* NiMoN<sub>2</sub> in P6<sub>3</sub>/mmc: r2SCAN meta-GGA formation energy per atom -0.27 eV per atom
* ThAgPO in P4/nmm: r2SCAN meta-GGA formation energy per atom -2.07 eV per atom
* BiMg<sub>2</sub>GaO<sub>6</sub> in R3: r2SCAN meta-GGA formation energy per atom -2.03 eV per atom
* pyrite-type RuS<sub>2</sub>: HSE06 hybrid DFT formation energy per atom -0.81 eV per atom; vs observed: formation enthalpy = -49.2 kcal/mol (298 K)
* Y<sub>2</sub>NiIr in Fm-3m: r2SCAN meta-GGA formation energy per atom -0.63 eV per atom
* GaV(BO<sub>3</sub>)<sub>2</sub> in R-3: r2SCAN meta-GGA formation energy per atom -2.49 eV per atom
* KBa<sub>2</sub>SrTi<sub>2</sub>Ta<sub>2</sub>O<sub>12</sub> in P-4m2: r2SCAN meta-GGA formation energy per atom -3.26 eV per atom
* B2 TiRu: r2SCAN meta-GGA formation energy per atom -0.84 eV per atom; vs observed: formation enthalpy = -154 kJ/mol (by calorimetry)
* Ni<sub>2</sub>MnF<sub>6</sub> in P4<sub>2</sub>/mnm: r2SCAN+U formation energy per atom -2.52 eV per atom
* RbKB<sub>24</sub>N<sub>24</sub>(N<sub>3</sub>)<sub>2</sub> in P1: r2SCAN+rVV10 formation energy per atom -1.21 eV per atom
* ZrRuTe in F-43m: r2SCAN meta-GGA formation energy per atom -0.83 eV per atom
* TlBi in P63/mmc: DFT-LDA formation energy per atom 0.03 eV per atom
* LiNbO3-type ZnSnO3 in R3c: r2SCAN meta-GGA formation energy per atom -1.74 eV per atom
* HfTaP2 in Imm2: r2SCAN meta-GGA formation energy per atom -1.10 eV per atom
* Mg<sub>3</sub>WN<sub>4</sub> in Pmn2<sub>1</sub>: r2SCAN meta-GGA formation energy per atom -1.08 eV per atom
* CsScSnS<sub>4</sub> in C2/m: HSEsol formation energy per atom -1.36 eV per atom
* Ni<sub>3</sub>Be<sub>3</sub>P in R3m: r2SCAN meta-GGA formation energy per atom -0.42 eV per atom
* LiFeAs in I-4m2: r2SCAN meta-GGA formation energy per atom -0.29 eV per atom
* CuBe in P2<sub>1</sub>3: r2SCAN meta-GGA formation energy per atom -0.03 eV per atom
* In<sub>2</sub>Se in P-3m1: optB86b-vdW formation energy per atom -0.32 eV per atom
* VO in Pbcm: r2SCAN meta-GGA formation energy per atom -2.22 eV per atom; vs observed: VO (Fm-3m): formation enthalpy = -426.8 kJ/mol, or -2.2116 eV/atom (298 K)
* Tl<sub>2</sub>Ta<sub>3</sub>NbO<sub>11</sub> in C222<sub>1</sub>: r2SCAN meta-GGA formation energy per atom -2.67 eV per atom
* Au<sub>3</sub>Sn in Pm-3m: r2SCAN+rVV10 formation energy per atom 0.03 eV per atom
* Li<sub>2</sub>RuSi<sub>3</sub> in P6<sub>3</sub>/mmc: r2SCAN meta-GGA formation energy per atom -0.34 eV per atom
* Na2In2Mo9Se11 in C2/c: HSE06 hybrid DFT formation energy per atom -0.68 eV per atom
* TaW<sub>5</sub> in Cmmm: r2SCAN meta-GGA formation energy per atom -0.07 eV per atom
* KHgSbTe3 in P21/c: r2SCAN meta-GGA formation energy per atom -0.49 eV per atom
* orthorhombic PtIrTaTiGe₂ in Pmm2: HSE06 hybrid DFT formation energy per atom -0.89 eV per atom
* Be<sub>13</sub>SnTe<sub>14</sub> in P3m1: r2SCAN+rVV10 formation energy per atom -0.42 eV per atom
* ZnIn2S4 in P2/m: HSE06 hybrid DFT formation energy per atom -0.77 eV per atom
* Pb4Hf3TiO12 in Pm: HSEsol formation energy per atom -2.59 eV per atom
* ZrPtGe in F-43m: r2SCAN meta-GGA formation energy per atom -1.13 eV per atom